First-principles data

Formula; Space group; System; Theory; Remark; Result; lab value
cotunnite hafnium oxide; -; -; r2SCAN; -; longest O–X distance (X = first-shell neighbor) 2.266 Å; -
Cu6InSn; P4/mmm; on the lattice of Ag6InSn; LDA; doubtful; density of states within about 0.2 eV of the Fermi energy 0.411 states/eV per atom; -
cubic perovskite strontium titanate; -; uniaxially strained by +1% along [001]; r2SCAN; -; minimum optical phonon frequency ω_min at the Γ point (imaginary modes negative) -121.1 1/cm; -
LuCu4Al8; I4/mmm, No. 139; biaxial ε∥ = +1%, (001) plane; PET-MAD-S 1.6 (machine-learned potential); -; average volume per atom 14.9 Å^3/atom; -
SrSc2B2O7; R32, No. 155; -; r2SCAN; doubtful; orientationally averaged effective hole mass (harmonic average) 4.929 m_e; -
BaPb2Bi2; P-3m1, No. 164; -; LAK; doubtful: it relaxed to a cell whose proportions differ from the given one's by over 8%; orientationally averaged effective hole mass (harmonic average) 0.550 m_e; -
FeAsI; Pmn21; -; r2SCAN; -; "orientationally averaged effective hole mass (harmonic average) 0.827 m_e; shear modulus (VRH average) 63.09 GPa; polycrystalline Young's modulus (Hill) 150.6 GPa; Voigt-Reuss-Hill Poisson ratio ν_VRH 0.193; longitudinal wave velocity of the polycrystalline aggregate 4.780 km/s"; -
Fe2Co3Ni3; P-4m2, No. 115; -; PBEsol; -; "density of states within about 0.2 eV of the Fermi energy 0.774 states/eV per atom; spin polarization P close to the Fermi level -50.62 %; maximum local spin moment 2.691 μ_B"; -
TaSbO5; Amm2; -; PBE0@PBE; -; calculated band gap 3.40 eV; -
WMoS4; -; free-standing 2D crystal, uniaxial strain εxx = +1.6%, x ∥ shortest lattice vector; PBEsol; -; "total energy per atom referenced to zero strain 3.057 meV/atom; uniaxial stress as force per unit width (positive for tension) 2.103 N/m"; -
La2CrO6; I-42m, No. 121; biaxial ε∥ = -1%, (001) plane; PBE; doubtful; orientationally averaged effective hole mass (harmonic average) 2.526 m_e; -
orthorhombic cesium lead bromide; Pnma, No. 62; biaxial ε∥ = +2.4%, (001) plane; PET-OMAD-S (machine-learned potential); -; average volume per atom 37.7 Å^3/atom; unstrained CsPbBr3 (Pnma): volume = 39.66 Å³/atom (293 K, diffraction)
CoCuAl3; P3m1, No. 156; biaxial ε∥ = -2%, (11-20) plane; PBEsol; doubtful; total energy per atom referenced to zero strain 10.70 meV/atom; -
NbSeTe; P-6m2, No. 187; -; LDA; doubtful: it includes the strain energy of another functional's geometry; E_f -0.66 eV per atom; -
Ti2Mo9Cu; C2/m; -; PBEsol; -; "cell parameter a 5.350 Å; cell parameter along the b axis 8.773 Å; length of lattice vector c 7.668 Å; density ρ 9.439 g cm⁻³; average nearest-neighbor distance 2.649 Å; angle β between the conventional lattice vectors a and c 90.01 °"; -
As2Te3 (arsenic telluride); C2/m, No. 12; -; PBE+D3(BJ); -; "density ρ 6.501 g cm⁻³; average nearest-neighbor distance 2.745 Å; cell parameter a 14.02 Å; cell parameter along the b axis 4.026 Å; length of lattice vector c 9.701 Å; angle β between the conventional lattice vectors a and c 96.31 °"; density = 6.25 g/cm³ (monoclinic), a = 14.342, b = 4.016, c = 9.89 Å (300 K, powder X-ray diffraction, on the paper's own axes)